Computed values

According to HSE12s, Zr3C2 (space group Immm, No. 71) has a volume per atom of 15.5 Å3/atom.
At the DFT-PBEsol level, Cs2VCl4Br2 (space group I4/mmm) shows a volume per atom of 30.1 Å3/atom.
According to DFT-r2SCAN, SnTeO5 (space group C2/c, No. 15) has a volume per atom of 15.6 Å3/atom.
According to rVV10, InGaTe2 (space group P-3m1, No. 164) has a volume per atom of 34.4 Å3/atom.
At the DFT-PBEsol level, K2CeCu2S4 (space group C2/m, No. 12) shows a volume per atom of 21.8 Å3/atom.
According to DFT-r2SCAN, Cu3NiTe2Se2 (space group Cmm2, No. 35) has a volume per atom of 22.1 Å3/atom.
According to r2SCAN+rVV10, Mo3S2SeTe3 (space group Cm) has a volume per atom of 22.3 Å3/atom.
At the SevenNet-l3i5 (machine-learned potential) level, BiGaTeO6 (space group P312, No. 149) shows a volume per atom of 13.3 Å3/atom.
According to vdW-DF3-opt1, NaLi3S4 (space group C222, No. 21) has a volume per atom of 22.3 Å3/atom.
According to mBEEF, NdRhSi3 (space group I4mm, No. 107) has a volume per atom of 17.1 Å3/atom.
At the PET-MAD-S 1.6 (machine-learned potential) level, La4PtSeS2 (space group Imma, No. 74) shows a volume per atom of 26.9 Å3/atom.
At the PET-MAD-S 1.6 (machine-learned potential) level, ZrRhAs (space group F-43m) shows a volume per atom of 18.8 Å3/atom.
According to DFT-PBEsol, zincblende BP has a volume per atom of 11.6 Å3/atom. In the lab, it shows a volume of 11.77 Å³/atom (diffraction).
At the DFT-PBEsol level, wurtzite CdO (space group P63mc, No. 186) shows a volume per atom of 16.3 Å3/atom. As measured, CdO (Fm-3m) has a volume of 12.94 Å³/atom (diffraction).
According to DFT-PBEsol, gamma-Ge3N4 (space group Fd-3m, No. 227) has a volume per atom of 10.0 Å3/atom.
At the PET-OMat-S (machine-learned potential) level, rocksalt YSb (space group Fm-3m, No. 225) shows a volume per atom of 29.9 Å3/atom. When it is measured, the volume is 29.28 Å³/atom (diffraction).
At the DFT-HSE06 level, Ru2Te3 (space group R-3, No. 148) shows a volume per atom of 22.5 Å3/atom.
According to BEEF-vdW, Cu2NiAlTe4 (space group I-42m, No. 121) has a volume per atom of 27.0 Å3/atom.
At the SevenNet-l3i5 (machine-learned potential) level, Zn6TeSe5 (space group C2, No. 5) shows a volume per atom of 22.4 Å3/atom.
According to MACE-MPA-0 (machine-learned potential), Nb2Ni (space group C2/m, No. 12) has a volume per atom of 15.7 Å3/atom.
According to r2SCAN+D3(BJ), Pd5SnSe2 (space group I4/mmm, No. 139) has a volume per atom of 18.0 Å3/atom.
At the PET-OMAD-S (machine-learned potential) level, WMoGe4 (space group Cmmm, No. 65) shows a volume per atom of 14.9 Å3/atom.
According to DFT-PBEsol, Na4Li4HfSnO8 (space group P-1, No. 2) (remark: doubtful: it relaxed to a cell whose proportions differ from the given one's by over 8%) has a volume per atom of 11.9 Å3/atom.
According to DFT-PBEsol, Mg2Rh6C (space group Fm-3m, No. 225) has a volume per atom of 13.3 Å3/atom.